Computed values

With SevenNet-l3i5 (machine-learned potential), we obtain for ScMnPt2 (space group I4/mmm) a frequency of the lowest Γ-point optical mode (negative values denote imaginary frequencies) of 86.85 1/cm. With r2SCAN meta-GGA, we obtain for a thin (110)-oriented layer of BrMgSbSe₂ (thickness t ≈ 11 Å (ordered-cell indices)) a calculated minimum direct band gap of 2.004 eV. Calculations on neutral interstitial O in N₃NbTiW (space group P-6) (36-atom supercell, elemental reference states) with HSE06 hybrid DFT (remark: doubtful: it includes the strain energy of another functional's geometry) yield a defect formation energy of 4.38 eV. Calculations on EuO₈RbS₂ (space group C2/c) with TM yield a largest local spin magnetic moment μ_spin of 5.915 μ_B. Calculations on niobium(V) oxide (Nb₂O₅) (space group C2/m) with DFT (PBEsol) yield a polycrystalline shear modulus in the Voigt-Reuss-Hill approximation of 23.32 GPa, a modulus of elasticity (Hill average) of 62.16 GPa, a Poisson's ratio (Hill) of 0.333, an isotropic aggregate V_P of 5.088 km/s, a transverse wave speed c_T in a polycrystalline solid of 2.546 km/s and a Debye temperature derived from elastic moduli of 327.4 K. Experimentally, Nb2O5 (P2/m) has a shear modulus of 58.5 GPa (polycrystal, 295 K, sonic resonance) and a Poisson's ratio of 0.32 (polycrystal, 295 K, sonic resonance). Experimentally, Nb2O5 (phase not stated) has a Young's modulus of 180 GPa (298 K). With DFT (PBEsol), we obtain for Co₂NiRh (space group I4/mmm) a magnetization M of 1.26 μB/atom. Calculations on neutral interstitial Li in Ni₂O₆PbPt (space group R3) (40-atom supercell, elemental reference states) with DFT (PBEsol) yield a defect formation energy of -2.00 eV. With r2SCAN meta-GGA, we obtain for the (110) surface of ScTiNi2 (space group P4/mmm) (8.5 Å film) a D(E) averaged from about 0.2 eV below to about 0.2 eV above E_F of 0.791 states/eV per atom. Calculations on the neutral Se vacancy (next to 3 Mo) in MoNbS₂Se₂ (space group Imm2) (24-atom host supercell) with SG4 yield a D(E) averaged from about 0.4 eV below to about 0.4 eV above E_F of 0.498 states/eV per atom. With vdW-DF-cx, we obtain for the neutral O vacancy (site 2 of 2) in CaCr₂O₈Sr (space group I-4m2) (36-atom supercell, elemental reference states) (remark: doubtful: it includes the strain energy of another functional's geometry) a defect formation energy of 4.73 eV. Calculations on the (11-20) surface plane of MgO₃Zn₂ (space group P-3m1) (7.5 Å thick) with DFT (PBEsol) yield a γ_surf of 1.84 J m-2. With HSE06 hybrid DFT, we obtain for the (11-20) surface of Mg2Cd3SSe4 (space group R3m) (4.2 Å film) a VBM depth below vacuum of 6.62 eV. Calculations on a neutral Si-on-Co antisite (next to 4 Co, 4 Ir and 5 Si) in IrCo3Si2 (space group Pmc21) (24-atom cell, from the pure elements) with r2SCAN meta-GGA yield a defect formation energy of 0.43 eV. With DFT (PBEsol), we obtain for Al substituting for Mo in a sheet of MoTe2 (6.25% Al) a net magnetic moment of the simulation cell (spin only) of 3 μ_B and a largest local spin magnetic moment μ_spin of 0.321 μ_B. With DFT-LDA, we obtain for the (100) surface plane of LaPt₂SiZn (space group P4/nmm) (8.4 Å thick) a D(E) averaged from about 0.2 eV below to about 0.2 eV above E_F of 0.643 states/eV per atom. Calculations on the (001) surface of AgCuAu2Sn2 (space group Immm) (13.5 Å film) with LDA (VWN) (remark: doubtful) yield a D(E) averaged from about 0.2 eV below to about 0.2 eV above E_F of 0.382 states/eV per atom.